{"compound": "HfCl3", "space_group": "P63/mcm", "method": "r2SCAN+rVV10", "volume [A^3/atom]": 26}
{"compound": "RhNiMo", "space_group": "Imm2", "method": "DFT (r2SCAN)", "volume [A^3/atom]": 13}
{"compound": "In3Mg6Ba2", "space_group": "P-62m", "method": "DFT (r2SCAN)", "volume [A^3/atom]": 30}
{"compound": "HgGd", "space_group": "Pm-3m", "method": "DFT (r2SCAN)", "volume [A^3/atom]": 26, "lab value": "volume 25.72 Å³/atom (diffraction)"}
{"compound": "Zn8Cu4Hf", "space_group": "I4/mmm", "method": "DFT (r2SCAN)", "volume [A^3/atom]": 14}
{"compound": "BiPd5As", "space_group": "P4/mmm", "method": "DFT (r2SCAN)", "volume [A^3/atom]": 17}
{"compound": "Ra2LuPuO6", "space_group": "Fm-3m", "method": "r2SCAN+U", "volume [A^3/atom]": 16}
{"compound": "GaCo6Mn5", "space_group": "Cmmm", "method": "DFT (r2SCAN)", "volume [A^3/atom]": 11}
{"compound": "MgYbBaAs2", "space_group": "Cmc21", "method": "r2SCAN+rVV10", "volume [A^3/atom]": 27}
{"compound": "Nb", "space_group": "P-1", "method": "DFT (r2SCAN)", "volume [A^3/atom]": 19, "lab value": "Nb (Im-3m): volume 18.07 Å³/atom (diffraction)"}
{"compound": "KBBr3", "space_group": "P21/c", "method": "r2SCAN+rVV10", "volume [A^3/atom]": 27}
{"compound": "Sr5Sn2Sb6", "space_group": "Pbam", "method": "r2SCAN+rVV10", "volume [A^3/atom]": 34}